1. CsTlCl2 (Fm-3m): r2SCAN+rVV10 magnetic moment 0.00 μB per atom
2. TlMo3S3 (P6_3/m): DFT (r2SCAN) magnetic moment 0.00 μB per atom
3. LaZn2Sb2 (P-3m1), NSP calculation: DFT (r2SCAN) ΔHf -0.59 eV atom⁻¹
4. LiCa2FeN2 (P42/mnm): DFT (r2SCAN) atomic volume 15.7 Å³/atom
5. NaFe2OF5 (Imm2): PBE+U maximum local magnetic moment 3.71 Bohr magnetons, μ_0M_s 0.00 T, energy of the lowest non-ferromagnetic order relative to the ferromagnetic state -273 meV per magnetic atom
6. Mg3B5C (P-62m): DFT-PBE ΔHf -0.12 eV atom⁻¹
7. Rb2PtH2 (I4/mmm): DFT (r2SCAN) ΔHf -0.36 eV atom⁻¹
8. KAg3Se2 (C2/m): r2SCAN+rVV10 atomic volume 23.2 Å³/atom
9. NaLiMg3Te4 (P-43m): HSEsol computed Eg^dir 3.10 eV, calculated density 3.56 g/cm^3
10. MgPt (P2_13): DFT (r2SCAN) ΔHf -0.75 eV atom⁻¹ [measured: formation enthalpy -157 kJ/mol (give or take 0.022, at 298 K, by solution calorimetry)]
11. Cs2PtHg (P-3m1): DFT-PBE ΔHf -0.20 eV atom⁻¹
12. CePd4In3 (P4/mmm): DFT-PBE magnetic moment 0.10 μB per atom